Simulation summary

Ba2CuZn (R3m) was studied in rev-vdW-DF2, where its density of states within about 0.2 eV of the Fermi energy equals 0.852 states/eV per atom and its average vF equals 3.869 10⁵ m/s.
Mg2BeCdS4 (R3m) was studied in r²SCAN, where its atomic volume equals 21.2 Å^3/atom.
Ba2ReH7 (Cm) was studied in WC, where its atomic volume equals 14.0 Å^3/atom.
Within HSE, Be3Zn5S7Se (P3m1) is found to have a computed minimum vertical band gap of 3.161 eV.
BaPbC4N4S4 (C2) was studied in GGA-PBEsol, where its Voigt–Reuss–Hill shear modulus equals 10.30 GPa, its Young's modulus (Voigt–Reuss–Hill average) equals 26.83 GPa, its highest Γ-point phonon frequency of the simulation cell equals 2041 cm⁻¹, its ΔH_mix relative to PbC2N2S2 (C2/c) and BaC2N2S2 (C2/c) equals 5.419 meV atom⁻¹, its Poisson's ratio (Hill) equals 0.302 and its speed of sound (longitudinal, polycrystalline) equals 3.235 km s⁻¹.
Within MACE-MPA-0 (machine-learned potential), Ba2AgCuSb2 (P-6m2) is found to have a bulk modulus B of 41 GPa.
Within GGA-PBEsol, RbAg2RhF6 (R-3) (ε_biax = +1.6% in the (11-20) plane) is found to have a static dielectric constant κ of 6.8.
Cs4K3RbTe4 (P-43m) was studied in B3PW91 (remark: doubtful: it includes the strain energy of another functional's geometry), where its ΔH_mix relative to CsRbTe (F-43m) and CsKTe (F-43m) equals 0.402 meV atom⁻¹.
Within SevenNet-0 (machine-learned potential), Pt6InAl (P4/mmm) is found to have a frequency of the lowest Γ-point optical mode (negative values denote imaginary frequencies) of 51.86 cm⁻¹.
beryllium monoxide (BeO) (I4/m) was studied in MACE-MPA-0 (machine-learned potential), where its formation energy equals -2.80 eV per atom. When BeO (P63mc) is measured, the formation enthalpy is -609.4 kJ/mol (298 K, Kubaschewski thermochemical tables).
Ca2MgS3 (Immm) was studied in rev-vdW-DF2, where its atomic volume equals 21.1 Å^3/atom.
BaPt4Cd (F-43m) (using the BaPt4In cell parameters) was studied in HSE, where its computed band gap equals 0.00 eV.
Within GGA-PBEsol, PdZn2 (Fm-3m) is found to have a frequency of the lowest Γ-point optical mode (negative values denote imaginary frequencies) of 155.9 cm⁻¹.
Within GGA-PBEsol, MgPt2In (I4/mmm) (ε_biax = -1.5% in the (001) plane) is found to have a frequency of the lowest Γ-point optical mode (negative values denote imaginary frequencies) of 86.09 cm⁻¹.
Within N12, Nb4V3WAl4 (P2/m) is found to have a formation energy of -0.19 eV per atom.
Within GGA-PBEsol, RhGe2 (Pnnm) (remark: without LO-TO splitting) is found to have a highest Γ-point phonon frequency of 256 cm⁻¹.
cubic distrontium silicide (ε_biax = -0.8% in the (001) plane) was studied in CHGNet 0.3.0 (machine-learned potential), where its atomic volume equals 36.3 Å^3/atom. When unstrained Sr2Si (Pnma) is measured, the volume is 33.35 Å³/atom (diffraction).
Within MACE-MPA-0 (machine-learned potential), MgIn3Ga2O8 (Imm2) is found to have an atomic volume of 12.6 Å^3/atom.
Within r²SCAN, MgZnI2 (P63/mmc) is found to have an electron effective mass of 0.47 m0.
Within r²SCAN, Y2LiSb4 (P-4m2) is found to have an electrical resistivity at 300 K of 24.7 uOhm cm.
CrGaS3 (Cmc21) was studied in rVV10, where its formation energy equals -0.80 eV per atom.
Within r²SCAN, beta-tellurium(VI) oxide (ε_biax = -1.5% in the (11-20) plane) is found to have a perpendicular strain ε⊥ along the (11-20) normal of 0.480 %.
SrMgZnGa2 (I-4m2) (at p = 1 GPa) was studied in HISS, where its atomic volume equals 21.8 Å^3/atom.
Sn2CuIn (P4/mmm) was studied in r²SCAN, where its crystallographic density Dx equals 7.608 g/cm³, its average nearest-neighbour interatomic distance equals 3.152 angstrom, its cell parameter a equals 4.574 angstrom, its lattice constant c equals 4.337 angstrom and its average nearest-neighbor distance at the 12-coordinate Sn site equals 3.179 angstrom.